tetragonal CsTa13GaBi4 in P4mm, no. 99 by r2SCAN -> average volume per atom 23.6 Å³ per atom
GaCl3 in P-31m by TASK -> calculated TASK lowest direct band gap minus fundamental band gap 0.14 eV
Li4Cu2Zn7Al4Se16 in I-42m, (110) surface by r2SCAN -> VBM depth below vacuum 5.22 eV
ScTa4C4 in I4/m, (310) surface by r2SCAN -> electron work function 3.61 eV
orthorhombic Ba2CdZrO5 in Ima2, no. 46 by r2SCAN -> net spin moment 0.00 μ_B/atom
Zr3Al in Pm-3n by r2SCAN (remark: the magnetic order is undecided) -> net spin moment 0.10 μ_B/atom
monoclinic lanthanum orthoborate in C2/c, no. 15 by PBEsol ΔSCF, scaled to measurement -> estimated lowest 4f→5d absorption energy of Ce³⁺ 3.59 eV
TiNi2Pt in P4/mmm by r2SCAN -> formation enthalpy -0.66 eV per atom
monoclinic Cu2HgSnTe3Se in Cm, no. 8 by r2SCAN+rVV10 -> net spin moment 0.00 μ_B/atom
orthorhombic TiMo2 in Cmmm, no. 65 by r2SCAN -> G 45 GPa, modulus of elasticity in tension 125 GPa
tetragonal Zn5Re2N8 in P-4, no. 81 by HSE06 -> formation enthalpy 0.00 eV per atom
Ca3O(CO4) in Cmcm by r2SCAN -> net spin moment 0.00 μ_B/atom